DFT results

| compound | symmetry | case | theory | result | experiment |
|---|---|---|---|---|---|
| indium sulfide (In2S3) | Fddd, orthorhombic | (010) slab, 5.4 Å thick film | HSE | computed E_g (direct) 3.277 eV | bulk In2S3 (β, I41/amd): smallest direct gap = 2.0 eV (300 K, optical) |
| CoSI | C2/m | sheet, 1 layer | HSE | computed E_g (direct) 1.899 eV | - |
| Sb4S3Se3 | Pmc21, orthorhombic | nanosheet, 2L | HSE06@PBE | computed E_g (direct) 1.624 eV | Sb4S3Se3 (alloy, Pnma): band gap = 1.33 eV (nanostructure, optical absorption) |
| Ca2PN3 | Cmce, orthorhombic | (001) slab, 5.6 Å thick film | HISS | computed E_g (direct) 3.630 eV | - |
| HfTeHI | R3m, rhombohedral | - | LDA | computed E_g (direct) 1.887 eV | - |
| B-Ta2O5 | C2/c | (110) surface, 9.1 Å film | r²SCAN | computed E_g (direct) 3.497 eV | bulk Ta2O5 (Amm2): band gap = 4.0 eV (powder, diffuse reflectance) |
| indium monosulfide (InS) | R-3m, rhombohedral | nanosheet, 1 layer thick | rVV10 | computed E_g (direct) 1.580 eV | bulk InS (Pnnm): smallest direct gap = 2.44 eV (single crystal, 300 K, optical measurements) |
| LaHfSbO6 | P312, trigonal | (11-20) slab, 5.4 Å thick film | HSEsol | computed E_g (direct) 4.201 eV | - |
| β-Na2ThF6 | - | (10-10) slab, 5.2 Å thick film | HSE | computed E_g (direct) 8.281 eV | - |
| InGa2Al2N5 | I4mm, tetragonal | (110) slab, 8.6 Å thick film | LDA | computed E_g (direct) 1.112 eV | - |
| La3ScO6 | Amm2, orthorhombic | (010) slab, 18.7 Å thick film | HSE | computed E_g (direct) 4.059 eV | - |
| BeGeN2 | - | film, in (110) orientation,, thickness ≈ 7 Å, indices referred to the ordered cell, Cd substituted for the outermost Be | mTASK | computed E_g (direct) 1.670 eV | - |
| ScTiTaO6 | P42nm, tetragonal | - | GGA-PBEsol | computed E_g (direct) 2.448 eV | - |
| WMoTe4 | Cmm2, orthorhombic | - | r²SCAN | computed E_g (direct) 1.137 eV | - |
| CdGeTeO6 | P312, trigonal | - | HSE | computed E_g (direct) 4.363 eV | - |
| In2AlNP2 | Imm2, orthorhombic | (010) slab, 5.9 Å thick film | HSE | computed E_g (direct) 0.447 eV | - |
| Cs2SnBr4I2 | I4/mmm, tetragonal | (100) slab, 4.0 Å thick film | HISS | computed E_g (direct) 2.992 eV | Cs2SnBr4I2 (alloy, Fm-3m): optical gap = 1.63 eV (film, UV-vis-NIR absorption edge) |
| K4InBr5 | I4/m, tetragonal | (001) slab, 6.5 Å thick film | HISS | computed E_g (direct) 4.875 eV | - |
| MgCdS2 | R3m, rhombohedral | (11-20) slab, 10.2 Å thick film | TASK | computed E_g (direct) 3.689 eV | - |
| Cd2SnBr6 | C2/m, monoclinic | nanosheet, 1 layer thick | HISS+SOC | computed E_g (direct) 4.116 eV | - |
| LuInI6 | C2, monoclinic | - | HSE06+D3 | computed E_g (direct) 2.674 eV; hole effective mass m_h* harmonically averaged over directions 1.128 mₑ | - |
| SrLa2S2F4 | I4/mmm, tetragonal | (100) slab, 6.0 Å thick film | MS0 | computed E_g (direct) 1.961 eV | - |
| Li2SrGeS4 | I-42m, tetragonal | (100) slab, 9.8 Å thick film | HSE | computed E_g (direct) 3.550 eV | bulk Li2SrGeS4 (tetragonal, I-42m): band gap = 3.75 eV |
| Rb2AgTaS4 | Fddd, orthorhombic | (010) slab, 6.8 Å thick film | HSE | computed E_g (direct) 3.467 eV | - |